## In2Ga3YN6 (P3m1), -0.75% biaxial strain in the (0001) plane
DFT (PBEsol) results
strain along the (0001) plane normal: 0.509 %

## cubic KBiO3 (No. 221), lattice parameters set to KNbO3 values
DFT (PBE) results
remark: doubtful
density of states within about 0.2 eV of the Fermi energy: 0.189 states/eV per atom

## Ga4PbSi (R3m)
vdW-DF-cx results
calculated electronic band gap: 0.00 eV

## trigonal SiC (No. 164)
DFT (PBEsol) results
average volume per atom: 10.6 Å³/atom
experiment: SiC (R3m): volume = 10.36 Å³/atom (diffraction)

## monoclinic NaBiO2 (No. 15)
DFT (PBE) results
lattice parameter a: 7.380 Å
unit-cell parameter b: 7.342 Å
lattice parameter c: 5.979 Å
ρ_calc: 6.783 g/cm^3
mean NN distance: 2.212 Å
lattice angle β of the conventional cell: 127.1 °
experiment: a = 7.392, b = 7.255, c = 5.882 Å (diffraction, on the paper's own axes)

## orthorhombic Mn3Ni3Sn2 (No. 38), +2.4% (001) biaxial strain, out-of-plane dimension fixed
DFT (PBEsol) results
magnetic moment per atom: 0.99 μB per atom
experiment: unstrained Ni1.5Mn1.5Sn (alloy, Fm-3m): saturation moment per atom = 1 μB (3 K, SQUID M(H) extrapolated from 7 T to zero field)

## monoclinic HfTiV2O8 (No. 3), at 1.5 gigapascals
MACE-MPA-0 (machine-learned potential) results
average volume per atom: 12.2 Å³/atom

## rhombohedral Pb2HfZrO6 (No. 160), (11-20) plane strained biaxially by +2.4%
DFT (PBE) results
ΔE vs. the undeformed cell: 10.08 meV atom⁻¹
direction-averaged in-plane stress σ_ip (positive for tension): 4.541 GPa

## Hf3ZrN4 (C2/m), -1% biaxial strain in the (010) plane
DFT (PBE) results
density of states within about 0.2 eV of the Fermi energy: 0.317 states/eV per atom
ΔE vs. the undeformed cell: 3.958 meV atom⁻¹
direction-averaged in-plane stress σ_ip (positive for tension): -5.251 GPa

## monoclinic ThCN (No. 12)
DFT (r2SCAN) results
distance from carbon to the closest atom in its first coordination shell: 1.252 Å
first-shell C bond distance (max.): 1.252 Å

## CSiO4 (F-43m)
DFT (PBEsol) results
remark: without LO-TO splitting
maximum zone-center phonon frequency (no LO-TO splitting): 1304 1/cm

## hexagonal GaBN2 (No. 187)
DFT (PBEsol) results
conduction-band effective mass: 0.72 m_0